Computed values

G₀W₀@r²SCAN predicts that Ta2O3Cl3 (space group Amm2) (gap: G0W0, wavelength: 428, thickness: 500) has a calculated Eg (G0W0, target gap for shifting the spectrum) of 2.25 eV.

r²SCAN+rVV10 gives the KSbP2S6(001) surface (space group P21) a surface energy per unit area of 0.26 J/m².

an optimally tuned hybrid (PBE-based) predicts that Ba2Sc2O5 (space group Pbam) has a tuned SR EXX fraction of 24.8 % and a quadratic spread of the Wannier function used to tune the functional of 1.54 Å².

r²SCAN, quasi-harmonic to first order predicts that CuLaO2 (space group P63/mmc) has a mean linear thermal expansion coefficient at 300 K from r2SCAN of 3.3 ppm/K, an average linear thermal expansion coefficient from 300 to 1000 K calculated with r2SCAN of 4.2 ppm/K, an average Grüneisen parameter at 300 K (r2SCAN) of 0.53, a (∂P/∂T)_V at 300 K (r2SCAN) of 1.03 MPa/K, a linear thermal expansion coefficient along the a axis at 300 K (r2SCAN) of 3.1 ppm/K and a r2SCAN b-axis CTE at 300 K of 3.1 ppm/K.

DFT-r2SCAN predicts that EuBaF4 (space group P21/m) has a rigidity modulus of 21 GPa and an elastic modulus of 57 GPa.

r²SCAN+rVV10 gives the MgCaNaSbO(001) surface (space group Pmmm) a valence band maximum below the vacuum level of 3.89 eV.

r²SCAN+U gives the Cu3CsO2(0001) surface (space group P-3m1) (remark: may be polar) a surface energy per unit area of 0.73 J/m².

DFT-r2SCAN predicts that Pb5Hg11Ca2 (space group P3m1) has an E_form of -0.18 eV atom⁻¹.

DFT-r2SCAN gives V2TiSr3O9 (space group P-3m1) (remark: the magnetic order is undecided) a largest local moment of 0.77 μ_B, a magnetization of 0.00 T, a Fermi-level spin polarization magnitude of 0.00 % and an energy change from FM to the most stable non-FM ordering of -3 meV per magnetic atom.

HSE06+D3 predicts that Bi2S3 (space group Pnma) has a mean atomic volume of 23.6 Å3/atom. In the lab, it shows a volume of 25.36 Å³/atom (diffraction).

Boltzmann equation in r²SCAN+U gives Al2MnNiAg4O8 (space group P2/m) (temperature: 300) a mean fractional linewidth ⟨Γ/ω⟩ at T = 300 K from the r2SCAN+U phonon Boltzmann equation of 0.87 % and an off-diagonal share of the phonon thermal conductivity at 300 K in an r2SCAN+U BTE calculation of 1.67 %.

r²SCAN+U predicts that PdFe2MgO6 (space group Pna21) has a largest local moment of 3.73 μ_B, a magnetization of 0.00 T and an energy change from FM to the most stable non-FM ordering of -185 meV per magnetic atom.

DFT-r2SCAN gives the CoTlTe2(01-12) surface (space group P-3m1) a surface energy per unit area of 0.29 J/m².

DFT-r2SCAN gives AlGa3N4 (space group Pmn21) a mean atomic volume of 11.1 Å3/atom.

DFT-r2SCAN predicts that the NiP(211) surface (space group Fm-3m) (without spin polarization) has a workfunction of 4.99 eV.

rev-vdW-DF2 gives Ag2PdLi2 (space group I4/mmm) a calculated band-gap energy of 0.00 eV.

DFT-r2SCAN gives TaGe2 (space group P6222) a crystal density of 11.26 g cm⁻³, a ΔE vs. competing phases of 26 meV/atom, an atomization energy per atom of 5.41 eV atom⁻¹ and an electronic density of states at the Fermi level N(EF) of 0.39 per eV per atom. In the lab, it shows a density of 11.392 g/cm³ (CrSi2 type, X-ray density).

DFT-r2SCAN gives Bi2PtSr4 (space group I-42d) an E_form of -0.99 eV atom⁻¹.

r²SCAN+U gives NaAg3Bi2Ni4V6O24 (space group C2/c) a mean atomic volume of 12.1 Å3/atom.

r²SCAN+rVV10 gives perovskite-type Rh3YB a bulk elastic modulus of 199 GPa.

HSE06 with spin-orbit coupling where it matters, over all directions gives Ga3ZnON3 (space group R3m) a CBM effective mass of 0.21 m_0.

DFT-r2SCAN predicts that Ti7O9N2 (space group C2/m) has a rigidity modulus of 104 GPa and an elastic modulus of 265 GPa.

DFT-r2SCAN gives Ag5Pd4Sm (space group P4/mmm) a lowest principal value of ρe-ph at 300 K from the r2SCAN functional of 5.95 uOhm cm, a resistivity ratio of the least conductive to the most conductive direction at the r2SCAN level of 2.72, a Ziman resistivity ρe-ph at T = 77 K (r²SCAN) of 1.43 uOhm cm, a temperature coefficient of the phonon-limited resistivity at 300 K in r2SCAN of 0.349 % per K, a r2SCAN Drude scattering time τ at 300 K of 33.2 fs and a r2SCAN plasma frequency of 4.42 eV.

HSE06+D3 gives K2O (space group P-3m1) a magnetization M of 0.00 μB per atom.

r²SCAN+rVV10 predicts that the Pd2Ta(101) surface (space group Immm) has a workfunction of 4.88 eV.

r²SCAN+rVV10 predicts that Be5Se4S (space group R3m) has a magnetization M of 0.00 μB per atom.

DFT-PBEsol predicts that RuZr3C (space group P4/mmm) has a crystal density of 7.77 g cm⁻³, a ΔE vs. competing phases of 81 meV/atom and an electronic density of states at the Fermi level N(EF) of 0.74 per eV per atom.

Boltzmann equation in PET-MAD, on a structure that the potential relaxed and DFT didn't predicts that TiCdCu2Te4 (space group P-42m) (temperature: 300) has an off-diagonal share of the lattice thermal conductivity at 300 K in an MLIP-based BTE calculation of 4.15 %, a relative weight of the four-phonon channel in the scattering of phonons that carry heat, from MLIP-based Boltzmann transport at 300 K of 22.1 %, a Λ50 at 300 K (phonon BTE, MLIP) of 51.2 nm, a κph(300 K) along a from Boltzmann transport with a machine-learned force field of 1.69 W/(m K), a κ_lat along the b axis at 300 K from the phonon Boltzmann equation with a machine-learned potential of 1.69 W/(m K) and a κL along c at 300 K (MLIP-BTE) of 0.46 W/(m K).

r²SCAN+U predicts that NpNa4O5 (space group I4/m) has an E_form of -2.42 eV atom⁻¹. When it is measured, the formation enthalpy is -2300 kJ/mol, or -2.4 eV/atom (298.15 K, solution calorimetry).

r²SCAN+rVV10 predicts that SnIn5Sb3Te (space group P1) has a crystal density of 5.60 g cm⁻³, a ΔE vs. competing phases of 10 meV/atom and an atomization energy per atom of 2.96 eV atom⁻¹.

r²SCAN+rVV10 gives Bi4SiTe7 (space group P-3m1) an E_form of -0.17 eV atom⁻¹.

the Bethe-Salpeter equation for an X-ray absorption spectrum (on r²SCAN's bands) predicts that SiSF8 (space group R3) has a BSE-calculated cross-section σ at the first peak of the sulfur K-edge NEXAFS spectrum of 1.47 Mb.